Calculated properties

According to SCAN, InNiSb in F-43m has a volume of 20 Å3/atom.

At the PBEsol level, ordered Ga0.8Al0.2P0.6As0.4 in No. 160 (biaxially strained by -3% in the (10-10) plane) (remark: without LO-TO splitting) shows a highest Γ-point phonon frequency of 445 cm⁻¹.

According to HSE06, C54 TiSi2 in No. 70 has a volume of 14 Å3/atom. As measured, TiSi2 (Fddd) has a volume of 14.14 Å³/atom (diffraction).

According to PBEsol, MgCaTe2 in No. 123 has an enthalpy of formation of -1.2 eV per atom.

According to r2SCAN, LaIn2NC2 in No. 164 has an elastic constant C33 of 200.5 GPa, an elastic constant C44 of 26.80 GPa, a Hill-averaged Poisson ratio of 0.386, an isotropic aggregate V_P of 4.796 km s⁻¹, a transverse wave speed c_T in a polycrystalline solid of 2.064 km s⁻¹ and a Θ_D (elastic) of 280.1 K.

At the GW (G0W0 from r²SCAN) level, alpha-SnS in Pnma (-3% biaxial strain in the (001) plane) shows a theoretical direct band gap of 1.684 eV. Measurements on unstrained SnS (alpha-SnS, orthorhombic Pnma) find a smallest direct gap of 1.3 eV (single crystal, 300 K, spectroscopic ellipsometry).

According to HSE06, Lu2Zr2Ag in No. 139 (in the unit cell of Sc2Zr2Ag) has a theoretical band gap of 0.0 eV.

At the SG4 level, Ca2AlTaO6 in Fm-3m shows an average electron effective mass of 0.73 m_0.

According to B1WC, InS in No. 58 (biaxially strained by -0.5% in the (001) plane) has a theoretical band gap of 2.3 eV. When unstrained InS (β, orthorhombic, Pnnm) is measured, the band gap is 2.07 eV (indirect).

At the TM level, PbZn3Se4 in P-43m (on the lattice of PbZn3S4) shows a theoretical band gap of 0.2 eV.

According to r²SCAN50, KGeSb in No. 160 has a theoretical band gap of 2.6 eV.

At the SCAN level, AgIn2AsS2 in No. 119 (remark: doubtful: it includes the strain energy of another functional's geometry) shows an enthalpy of formation of -0.5 eV per atom.

According to MACE-MPA-0 (machine-learned potential), YSc2Al6 in No. 191 (remark: without LO-TO splitting) has a highest Γ-point phonon frequency of 391 cm⁻¹.

At the PBEsol level, Sb2SO6 in No. 15 (biaxially strained by -0.75% in the (010) plane) shows a lowest zone-center optical phonon frequency (negative if imaginary) of 57.59 cm⁻¹, a direction-averaged optical dielectric constant of 4.819 and a direction-averaged n(0) of 2.195.

According to MACE-MPA-0 (machine-learned potential), AgCuIn2S2Te2 in No. 5 has a Θ_D (elastic) of 184.2 K.

At the r²SCAN+D3(BJ) level, GaS in No. 42 shows a volume of 22 Å3/atom. Experiment gives GaS (P63/mmc) a volume of 21.57 Å³/atom (diffraction).